Simulation summary

| formula | space group | method | volume [Å³/atom] | experiment |
|---|---|---|---|---|
| Sn7GeSi6C2 | Pm | DFT (r2SCAN) | 24 | - |
| Sc4AsSe4 | I4/m | HISS | 22 | - |
| Zn5Pd | Amm2 | DFT (PBEsol) | 14 | - |
| niobium tetratelluride (NbTe4) | P4/mcc | HISS+SOC | 29 | volume = 28.88 Å³/atom (diffraction) |
| AuTe2Br | P1 | BEEF-vdW | 32 | - |
| HgRh3PdLa | R3m | MACE-MPA-0 (machine-learned potential) | 19 | - |
| ZnHgMgS3 | Imm2 | PET-OMat-S (machine-learned potential) | 23 | - |
| Ni2Fe2ZrHf11 | Amm2 | PET-OMat-S (machine-learned potential) | 19 | - |